Calculated properties

* cubic CsCdF3 (cesium cadmium fluoride) (#221): PBE (remark: doubtful) lowest optical-branch frequency at the BZ center (negative for an imaginary mode) 79.11 cm⁻¹
* MgCdZn8Se10 (P3m1), -1.5% biaxial strain in the (10-10) plane: PBEsol hole eff. mass (directional harmonic avg.) 0.427 m₀, strain energy 3.635 meV per atom, average of the two in-plane principal stresses (tension taken as positive) -1.606 GPa
* B2 NiZn: PBE cell volume per atom 12.1 Å3/atom; vs measured: volume 12.30 Å³/atom (diffraction)
* hexagonal PdSb (palladium antimonide) (#194), starting from the wurtzite structure: SCAN (remark: doubtful: it includes the strain energy of another functional's geometry) relative energy E_rel (reference: P63/mmc structure) 266.6 meV per atom
* trigonal ZrSn3Se8 (#164), +3% uniaxial deformation along [1-100]: PBE+D3(BJ) avg. transverse strain εT -1.007 %
* orthorhombic PtNiSi2 (#26), under biaxial strain of +1.6% in the (010) plane: PBE strain energy 5.451 meV per atom, average of the two in-plane principal stresses (tension taken as positive) 3.886 GPa
* WMoAl10 (P312), -2% biaxial strain in the (0001) plane: PET-OMAD-S (machine-learned potential) cell volume per atom 14.7 Å3/atom
* Bi2Se (P-3m1), -1.2% biaxial strain in the (10-10) plane: PBEsol strain energy 2.262 meV per atom, average of the two in-plane principal stresses (tension taken as positive) -0.824 GPa